First-principles data

[MACE-MPA-0 (machine-learned potential)] TiCoAgAl (P4mm), -3.6% biaxial strain in the (001) plane: volume = 14.2 Å³ per atom
[DFT-PBE] B1 caesium bromide, (001) biaxial strain, ε = -3%: volume = 47.9 Å³ per atom
[GFN1-xTB (tight binding)] orthorhombic ordered In₀.₅Ga₀.₅N (#31), uniaxial strain ∥ [010]: +2%, transverse dimensions constant: strain energy per atom = 2.727 meV per atom, uniaxial stress σ (positive in tension) = 2.864 GPa
[PET-OMAD-S (machine-learned potential)] monoclinic Cu₃Zn₂Al₅ (#8), under uniaxial strain of -2.4% in the [001] direction: volume = 14.4 Å³ per atom
[PET-OMat-S (machine-learned potential)] sinoite (disilicon dinitride oxide), (001) biaxial strain, ε = +1%: volume = 12.4 Å³ per atom; vs observed: unstrained Si2N2O (Cmc21): volume 11.81 Å³/atom (diffraction)
[DFT-PBE] tetragonal copper zinc tin selenide (#121) (remark: without LO-TO splitting): ω_max(Γ) = 213 cm⁻¹; vs observed: Cu2ZnSnSe4 (I-4): highest zone-centre phonon 236 cm⁻¹ (powder, Raman)
[DFT-PBE] Zr3N4 (I-43d): volumetric mass density = 4.871 g/cm³, mean nearest-neighbour distance = 2.080 Å, unit-cell edge length a = 7.661 Å, average distance from the Zr site to its 4 nearest neighbors = 2.080 Å; vs observed: Zr3N4 (cubic (c-Zr3N4), I-43d): density 7.15 g/cm³
[RPBE] orthorhombic NbMo₅ (#65), (001) biaxial strain, ε = -1%: mean density of states in a window of roughly ±0.2 eV centred on E_F = 0.554 states/eV per atom